Simulation summary

1. 2H delafossite CuAlO2, under biaxial strain of +0.8% in the (10-10) plane: HSE average volume per atom 10.1 Å³ per atom; vs measured: unstrained CuAlO2 (P63/mmc): volume 9.99 Å³/atom (diffraction)
2. trigonal CsNaPH [P3m1]: optB88-vdW average volume per atom 27.0 Å³ per atom
3. trigonal ordered InP0.75As0.25 [P3m1]: rSCAN average volume per atom 26.2 Å³ per atom
4. ZrSi [Pm-3m]: PET-OMAD-S (machine-learned potential) average volume per atom 17.7 Å³ per atom; vs measured: ZrSi (Cmcm): volume 17.49 Å³/atom (diffraction)
5. hexagonal ordered V2Ge0.5Si0.5N [P-6m2]: DFT-LDA average volume per atom 11.0 Å³ per atom
6. tetragonal Mg-Sc-Cu compound Mg2ScCu [P4mm]: PET-OMat-S (machine-learned potential) average volume per atom 19.8 Å³ per atom
7. tetragonal strontium bismuth oxide Sr5Bi2O2 [P4/mmm]: GGA-PBEsol average volume per atom 28.1 Å³ per atom
8. tetragonal Mg-Pd-Ni compound Mg2PdNi [P4/mmm]: HISS average volume per atom 14.8 Å³ per atom
9. beta-MoB [Cmcm], under biaxial strain of +3.6% in the (100) plane: vdW-DF3-opt2 average volume per atom 10.8 Å³ per atom; vs measured: unstrained MoB (I41/amd): volume 10.23 Å³/atom (diffraction)
10. tetragonal gallium aluminum arsenide GaAl2As3 [I-4m2]: r²SCAN average volume per atom 22.8 Å³ per atom
11. Ta2Nb5 [R-3m]: MACE-MPA-0 (machine-learned potential) average volume per atom 18.3 Å³ per atom
12. orthorhombic Ti-Ru compound Ti3Ru [Immm]: SCAN average volume per atom 15.5 Å³ per atom